Computed values

Within r2SCAN meta-GGA, InCrO$_{2}$ (C2/m) (under biaxial strain of +1.5% in the (010) plane, other dimensions fixed) is found to have a net magnetic moment of 0.00 μB/atom. Ga$_{2}$ScAlO$_{6}$ (C2/m) was studied in SCAN, where its computed smallest direct gap equals 2.408 eV. TiWPtSi$_{3}$ (Amm2) was studied in PET-OMat-S (machine-learned potential) (remark: without LO-TO splitting), where its highest zone-center phonon frequency equals 332 cm-1. Within HSE06 hybrid DFT, ordered EuMg$_{0.5}$Zn$_{0.5}$Al$_{3}$ (C222) ((100) in-plane biaxial strain of +3%) is found to have a net magnetic moment of 1.42 μB/atom. Cd$_{4}$MnS$_{4}$Se (I$\bar{4}$) (collinear AFM, moments changing sign from one (001) plane to the next) was studied in DFT (PBEsol), where its largest spin moment on one atom equals 4.057 μB and its energy relative to the ferromagnetic start equals -6.07 meV per Mn atom. ordered SrAl$_{0.5}$Ga$_{0.5}$SnH (P3m1) was studied in SG4 (remark: doubtful: it includes the strain energy of another functional's geometry), where its formation energy equals -0.46 eV/atom. A15 Zr$_{3}$Au was studied in r2SCAN meta-GGA, where its volume equals 20.9 Å³/atom. Measurements on Zr3Au (Pm-3n) find a volume of 20.64 Å³/atom (diffraction). Within rSCAN, a 2D form of BiSb$_{3}$SeTe$_{5}$ (remark: doubtful) is found to have a hole mass (harmonic mean over directions) of 0.270 m_e. Within MS0, Nb$_{5}$WMn$_{4}$ (P4/mmm) is found to have a density of states within about 0.2 eV of the Fermi level of 0.467 states/eV per atom. Within optB86b-vdW, ordered HfSe$_{1.25}$S$_{0.75}$ (Pm) is found to have a computed smallest direct gap of 0.569 eV. VPtS3Se (Pm) (on the lattice of SnPtS3Se) was studied in HSE06 hybrid DFT, where its largest spin moment on one atom equals 1.742 μB. Cs$_{2}$PbCl$_{5}$Br (I4mm) was studied in HSE06 hybrid DFT, where its volume equals 35.2 Å³/atom. MgAl$_{10}$O$_{16}$ (R3m) (ε = +1.6% along [1$\bar{1}$00], all other strain components zero) was studied in HSE06 hybrid DFT, where its mean distance to the nearest neighbour equals 1.822 Å, its shortest distance from Al to its first shell of neighbours equals 1.753 Å and its longest distance from Al to its first shell of neighbours equals 2.042 Å. Within HSE12s, CoNi$_{5}$Si$_{3}$ (I$\bar{4}$m2) is found to have a density of states within about 0.2 eV of the Fermi level of 0.197 states/eV per atom. Within MACE-MPA-0 (machine-learned potential), SnGe$_{3}$C (Imm2) is found to have a lowest optical phonon at the zone centre (negative if imaginary) of 39.77 cm⁻¹. Within evGW@r2SCAN, BaSi$_{2}$ (P4$_{3}$32) (remark: doubtful) is found to have a computed smallest direct gap of 0.330 eV. Experimentally, BaSi2 (Pnma) has a smallest direct gap of 1.39 eV (film, 500 nm, 295 K, direct absorption edge from photocurrent spectrum).